Calculated properties

DFT (PBE) gives Pd1 Pt3 Si4 in #6 (+2% axial strain in the [100] direction) a volume per atom of 15.4 A^3/atom.
PET-OMat-S (machine-learned potential) predicts that Co2 In1 Sb1 in #4 has a volume per atom of 16.5 A^3/atom.
r2SCAN+rVV10 predicts that S2 Sn1 in #122 has a volume per atom of 27.0 A^3/atom.
revPBE gives wurtzite MgO a volume per atom of 12.5 A^3/atom. Experimentally, MgO (Fm-3m) has a volume of 9.35 Å³/atom (300 K, diffraction).